MgPb2SSe2 (P-3m1) by DFT-PBE (remark: doubtful) -> mean high-frequency relative permittivity 12.30, static refractive index n(0) averaged over directions 3.506
SrGd2Tl2P4 (Pnnm) by PBE+U -> net magnetic moment μ 1.5 μ_B/atom
GeCSi2O8 (C2) by PW91 -> atomic volume 12 Å^3/atom
BaY2MnO5 (Immm), uniaxially strained by -0.8% along [100] by DFT-PBEsol -> net magnetic moment μ 0.5 μ_B/atom
SrSn2 (P6/mmm), on the lattice of SrGa2 by DFT-r2SCAN -> average DOS within approximately ±0.2 eV of the Fermi level 0.495 states/eV per atom, elastic stiffness c11 152.1 GPa, elastic stiffness c12 229.2 GPa, elastic stiffness c13 54.91 GPa, elastic stiffness c33 83.50 GPa, elastic stiffness c44 33.03 GPa
CdZnTe2 (P3m1) by Stillinger-Weber (force field) -> atomic volume 31 Å^3/atom
copper(II) sulfide (CuS) (P4_2/mmc), uniaxially strained by -1.6% along [100] by DFT-PBEsol -> average DOS within approximately ±0.2 eV of the Fermi level 0.378 states/eV per atom, average band velocity magnitude at E_F 6.386 10⁵ m/s, strain energy per atom 1.911 meV atom⁻¹
VMn3O8 (Pmmm) by MACE-MPA-0 (machine-learned potential) -> Hill shear modulus 75.34 GPa, aggregate Young's modulus Y (VRH) 190.6 GPa
Sc2PCl3 (P4/mmm), ε = +3% along [110], all other strain components zero by DFT-PBEsol -> ⟨d_NN⟩ 2.518 Å, shortest Cl nearest-neighbour distance 2.468 Å, d_max from Cl to its first coordination shell 2.616 Å
MgSiSb2 (R3m) by DFT-PBE -> atomic volume 31 Å^3/atom
PbSiAs2 (R3m) by rev-vdW-DF2 -> atomic volume 29 Å^3/atom
BaSrHf2S6 (P-6m2) by DFT-PBE -> atomic volume 25 Å^3/atom
Cd3ZnSe4 (P2_1), ε = +1.5% along [001], all other strain components zero by Stillinger-Weber (force field) -> strain energy per atom 1.813 meV atom⁻¹, uniaxial stress (tension positive) 1.472 GPa
cementite-type tricobalt carbide, uniaxially strained by -1.2% along [100] by DFT (LDA) -> net magnetic moment μ 0.8 μ_B/atom
InGaTe2 (I222), biaxial ε_∥ = -1%, (010) plane by DFT-PBEsol (remark: doubtful: the gap is so narrow that the bands may be crossed or inverted) -> theoretical bandgap 0.0 eV
MnNiCo2 (P4mm) by DFT-PBE -> atomic volume 11 Å^3/atom
cobalt orthosilicate (Co2SiO4) (Fd-3m), ferromagnetic configuration by DFT-PBE -> net magnetic moment μ 0.9 μ_B/atom
Ta2NbC3 (P-3m1) by r2SCAN+D3(BJ) (remark: doubtful) -> density of states at the Fermi energy 0.277 states/eV per atom
Pr2Pd2NiGe5 (Ibam) by DFT-PBE -> lattice parameter a 10.13 Å, b lattice parameter 12.16 Å, lattice constant c 6.180 Å
Ga2B2N3As (Pmm2) by vdW-DF-C09 -> average DOS within approximately ±0.2 eV of the Fermi level 0.172 states/eV per atom
PdNiSi2 (Pmn2_1) by DFT-PBEsol -> formation energy -0.6 eV per atom
ilmenite-type manganese metagermanate by DFT (LDA) (remark: doubtful) -> hole conductivity effective mass (directional harmonic mean) 2.335 m_e
orthorhombic gadolinium scandate, uniaxially strained by +0.8% along [010] by rigid-ion Morse (force field) -> atomic volume 13 Å^3/atom [lab value: unstrained GdScO3 (Pnma): volume = 12.47 Å³/atom (diffraction)]
silicon carbide (SiC) (R-3m), uniaxially strained by -0.8% along [11-20] by MEAM (force field) (remark: without LO-TO splitting) -> highest optical phonon frequency at Γ 1534 cm-1 [lab value: unstrained SiC (3-layer polytype, F-43m): highest zone-centre phonon = 795 cm⁻¹ (Raman)]
Y3Sc2InN6 (P2/m) by DFT-r2SCAN -> atomic volume 13 Å^3/atom
Ni2CuAl3 (Pm), +1.5% biaxial strain in the (100) plane by MACE-MPA-0 (machine-learned potential) -> strain energy per atom 3.237 meV atom⁻¹, mean in-plane stress (negative in compression) 2.638 GPa
WReS2Se2 (P3m1) by DFT-PBEsol (remark: doubtful: it includes the strain energy of another functional's geometry) -> formation energy -0.5 eV per atom
Cd2ZnSSe2 (Cm) by DFT-PBE -> lattice parameter a 13.92 Å, b lattice parameter 4.199 Å, lattice constant c 5.976 Å, D_calc 5.045 g/cc, ⟨d_NN⟩ 2.476 Å, β angle of the conventional unit cell 115.2 deg
Na2LiS3 (Amm2), biaxial ε_∥ = +2%, (001) plane by DFT-r2SCAN -> effective mass of electrons 0.37 m_e
ScInY2O6 (R3) by SevenNet-l3i5+D3(BJ) (machine-learned potential) (remark: without LO-TO splitting) -> highest optical phonon frequency at Γ 602 cm-1
HfTi2VO8 (Cmmm), biaxial ε_∥ = +0.8%, (010) plane by DFT-PBE -> largest atomic spin magnetic moment 0.846 μB
Ti6BSi2 (P-62m), +1% biaxial strain in the (0001) plane by DFT-PBE -> atomic volume 15 Å^3/atom [lab value: unstrained Ti6BSi2 (P-62m): volume = 14.86 Å³/atom (diffraction)]